Calculated properties

titanium oxide (TiO$_2$) (P6$_2$22), relaxed from P6222 / GGA-PBEsol / volume: 19.7 Å³/atom [experimental value: TiO2 (P42/mnm): volume 10.41 Å³/atom (diffraction)]
ordered Sn$_{1.5}$Ge$_{1.5}$Cl$_8$ (P1), +1.5% axial strain in the [100] direction / r²SCAN+rVV10 / volume: 26.2 Å³/atom
lutetium scandium silicide (LuScSi) (I4/mmm), (001) plane strained biaxially by -1% / rMS-RPBEl / volume: 21.6 Å³/atom
iron palladium antimonide (FePd$_6$Sb) (P4/mmm), (001) plane strained biaxially by -1.5% / SevenNet-0 (machine-learned potential) / volume: 15.6 Å³/atom
B$_2$SbAs (Cm), 56% unlike-species pairs, Cm ordering / r²SCAN / volume: 15.8 Å³/atom
CI$_3$F$_3$Sn (C2/m) / r²SCAN+D3(BJ) / volume: 31.2 Å³/atom
LaAu$_4$In$_3$ intermetallic (P4/mmm) / HISS / volume: 23.5 Å³/atom
Fe7Mn3PdNi3 (P4mm) / PET-OMat-S (machine-learned potential) / volume: 11.3 Å³/atom